| compound | space group | system | method | remark | result | experiment |
|---|---|---|---|---|---|---|
| ordered Mo0.5W0.5PBr | - | nanosheet | HSE06 hybrid DFT | doubtful | E_vac − E_VBM 3.70 eV | - |
| Ti2N2ClBr | Pmm2 | - | PBE+D3(BJ) | - | unit-cell parameter a 3.298 Å; cell length b 3.929 Å; length of lattice vector c 8.006 Å; mass density 3.828 g/cm^3; average nearest-neighbour interatomic distance 2.174 Å; average interlayer distance d 8.006 Å | - |
| palladosilicide (Pd2Si) | - | (10-10) surface plane, slab thickness = 5.6 Å | r2SCAN meta-GGA | doubtful: it includes the strain energy of another functional's geometry | surface energy γ 1.59 J/m^2 | - |
| GeSb2Se4 | - | Te substituting for Se (site 4 of 4) in a sheet, 1 in 16 | rev-vdW-DF2 | - | computed energy gap between occupied and unoccupied states 0.063 eV | - |
| Al7As4Sb3 | R3m, #160 | - | HSE06 hybrid DFT | - | computed widest DOS gap near the Fermi level E_F 1.223 eV; computed energy gap between occupied and unoccupied states 1.223 eV | Al7As4Sb3 (alloy, F-43m): band gap = 1.64 eV (film, photocurrent spectrum) |
| ordered W0.75Mo0.25O3 | P4, #75 | substitutional Nb impurity at the W site (site 1 of 3), 1/6 substitution | PET-MAD-S 1.6 (machine-learned potential) | - | ΔE_sub -0.07 eV | - |
| diamond (C) | - | (111) surface plane, film thickness: 16.5 Å, termination: H | DFT (PBE) | - | E_vac − E_VBM 3.46 eV | - |
| Bi5SbSe9 | - | sheet | DFT (PBEsol) | - | ΔH_f -0.34 eV atom⁻¹ | - |
| ordered BeSe0.75S0.25 | P-43m, #215 | neutral Be vacancy, vs. pure elements, 64 atoms/cell | DFT (PBE) | - | formation energy E_f 3.63 eV | - |
| ordered Hf0.25Zr0.75O2 | I-42m, #121 | neutral Zr vacancy (site 2 of 2), vs. pure elements, 24 atoms/cell | DFT (PBE) | - | formation energy E_f 15.86 eV | - |
| Te5Se | C2, #5 | substitutional Cl impurity at the Se site, 1/6 substitution | rev-vdW-DF2 | - | computed energy gap between occupied and unoccupied states 0.000 eV | - |
| SnSi4C5 | P3m1 | Ge substituting for Sn, 1 in 4 | r²SCAN+rVV10 | doubtful: it includes the strain energy of another functional's geometry | ΔE_sub -1.82 eV | - |
| Sr3Zn6Sb5As | P31m, #157 | - | PET-OMAD-S (machine-learned potential) | - | speed of sound (shear waves, polycrystal) 1.661 km/s; elastic Debye temperature θ_D 188.8 K | - |
| ordered AlP0.6As0.4 | R3m, #160 | neutral Al vacancy (site 3 of 5), vs. pure elements, 30 atoms/cell | DFT (PBEsol) | - | formation energy E_f 4.02 eV | - |
| GaS | - | nanosheet | HSE06@PBE | - | computed bandgap energy 3.34 eV | - |
| zinc-blende CuCl | F-43m | (110) surface, 13.1 Å film | DFT (PBE) | doubtful: the cells may differ in a second way, such as a distortion that only some of them made, so their differences needn't come from the stated change | computed bandgap energy 0.97 eV | bulk CuCl (sphalerite, F-43m): band gap = 3.4 eV (4.2 K, direct) |